{"compound": "Cs2BaSnI6", "space_group": "P4/m", "method": "HSE06@PBE", "theoretical Eg^dir [eV]": 2.186}
{"compound": "ordered Mg0.5Zn1.5SnSe3", "space_group": "P31m", "method": "PET-OMat-S+D3(BJ) (machine-learned potential)", "elastic stiffness coefficient c11 [GPa]": 56.19, "elastic stiffness coefficient c12 [GPa]": 28.10, "elastic stiffness coefficient c13 [GPa]": 28.09, "elastic stiffness coefficient c33 [GPa]": 72.25, "elastic stiffness coefficient c44 [GPa]": -71.85}
{"compound": "HfZr2SnO8", "space_group": "I-4", "method": "DFT-PBE", "theoretical Eg^dir [eV]": 3.958}
{"compound": "AgCuBr2", "space_group": "P3m1", "method": "DFT-PBEsol", "hole eff. mass (directional harmonic avg.) [m0]": 0.396, "arithmetic mean of the Voigt and Reuss shear moduli [GPa]": 6.61, "Hill-averaged Young's modulus [GPa]": 18.87, "elastic stiffness coefficient c11 [GPa]": 47.70, "elastic stiffness coefficient c12 [GPa]": 35.31}
{"compound": "cubic CaTiO3", "space_group": "Pm-3m", "experimental value": "CaTiO3 (Pnma): volume 11.17 Å³/atom (298 K, diffraction)", "method": "PET-OMat-S (machine-learned potential)", "volume per atom [A^3/atom]": 11.8}
{"compound": "AlB2-type NbB2", "system": "+2% uniaxial strain parallel to [0001]", "method": "DFT (LDA)", "remark": "without LO-TO splitting", "maximum zone-center phonon frequency (no LO-TO splitting) [1/cm]": 820}
{"compound": "BiMnS3", "space_group": "C2/m", "method": "rev-vdW-DF2", "lattice parameter a [Å]": 6.411, "cell parameter along the b axis [Å]": 10.92, "lattice parameter c [Å]": 6.578, "density [g/cm^3]": 5.522, "mean nearest-neighbour distance [Å]": 2.408, "lattice parameter β (conventional cell) [degrees]": 109.9}
{"compound": "ordered MgZr0.5Ti0.5S3", "space_group": "R3", "system": "-1% uniaxial strain parallel to [11-20]", "method": "PET-OMAD-S (machine-learned potential)", "strain-induced change in total energy [meV/atom]": 0.500, "stress along the uniaxial loading direction (positive for tension) [GPa]": -0.821}